Simulation summary

crystal; symmetry; case; method; remark; result; measured
boron phosphide; R-3m; -; HSE06+BSE; -; index of refraction n at a wavelength of 589 nm accounting for electron-hole attraction 3.300; BP (F-43m): refractive index 2.98 (single crystal, Brewster angle at 778 nm)
Sr2Ga3Al4Si; P-4m2; -; r²SCAN+rVV10; -; density of states N(E) averaged over approximately EF ± 0.2 eV 0.203 states/eV per atom; -
ZrRh2; P63/mmc; -; SevenNet-0 (machine-learned potential); -; bulk modulus B 178 GPa; -
Sc4AlIn3O12; P-1; -; PBEsol; -; bulk modulus B 170 GPa; -
pyrite-type SiN2; -; [110] axis strained uniaxially by +0.5%; DD-RSH-CAM; -; theoretical lowest direct bandgap 8.239 eV; -
CdAgBi; P63mc; -; PET-OMAD-S (machine-learned potential); -; ΔEf 0.1 eV atom⁻¹; -
MgY3C; Pm-3m; -; r²SCAN-L; -; density of states N(E) averaged over approximately EF ± 0.2 eV 1.284 states/eV per atom; -
Ti2Pd2Ni2InAl; P-4m2; -; PBEsol; -; atomic volume 14 Å³/atom; -
CsLiSnBr4Cl2; C2; -; PBEsol; -; atomic volume 35 Å³/atom; -
ordered Mg0.8Zn0.2O; I4/mmm; at 9 GPa; PBEsol; -; "lowest optical phonon frequency at Γ (imaginary shown as negative) 136.5 1/cm; average κL at 300 K 30.46 W/(m·K); lattice thermal conductivity perpendicular to the c axis at 300 K 34.34 W/(m·K); average lattice thermal conductivity of the isotopically pure crystal at 300 K 32.54 W/(m·K)"; -
V2CrMoPt8; Fmmm; -; MACE-MPA-0 (machine-learned potential); not the ground state; bulk modulus B 256 GPa; -
CaIn2Bi; C2/m; -; PBEsol; -; density of states N(E) averaged over approximately EF ± 0.4 eV 0.446 states/eV per atom; -